Compound & Space group & Case & Method & Remark & Result & experiment \\
\hline
Co5MoWNb & Amm2, #38 & - & optB88-vdW & - & magnetic moment per atom 0.09 μB/atom & - \\
FeNbAs & P-62m, #189 & - & DFT (PBEsol) & not the ground state & mean atomic volume 13.7 Å3/atom & - \\
ScTe2 & Immm & +1.5% uniaxial strain along [010], other dimensions held & DFT (PBEsol) & doubtful & strain-induced change in total energy 2.383 meV/atom & - \\
NbWTa2Te8 & Pmm2 & on the lattice of NbWRe2Te8 & r2SCAN+rVV10 & - & DOS within ~0.4 eV of E_F 0.588 states/eV per atom & - \\
VS & I41md, #109 & - & DFT (PBEsol) & - & elastic stiffness constant C13 110.9 GPa; elastic stiffness constant C33 295.7 GPa; elastic stiffness constant C44 112.4 GPa; Poisson's ratio from the Hill-averaged bulk and shear moduli 0.238; polycrystalline longitudinal elastic wave velocity v_l 8.032 km s⁻¹; polycrystalline transverse sound velocity 4.710 km s⁻¹ & - \\
C10H6O6 & C2/c, #15 & at 6 GPa & BEEF-vdW & - & mean atomic volume 8.6 Å3/atom & C10H6O6 (C2/c) at ambient pressure: volume = 10.47 Å³/atom (296 K, diffraction) \\
MgHgZn2Te4 & Amm2 & -1% biaxial strain in the (010) plane & DFT (PBEsol) & - & mean atomic volume 30.4 Å3/atom & - \\
RbInBiH & P3m1 & - & MACE-MPA-0 (machine-learned potential) & - & Hill shear modulus 9.52 GPa; VRH Young's modulus 24.62 GPa; elastic stiffness constant C11 40.29 GPa; elastic stiffness constant C12 17.92 GPa; elastic stiffness constant C13 13.30 GPa; elastic stiffness constant C33 21.10 GPa & - \\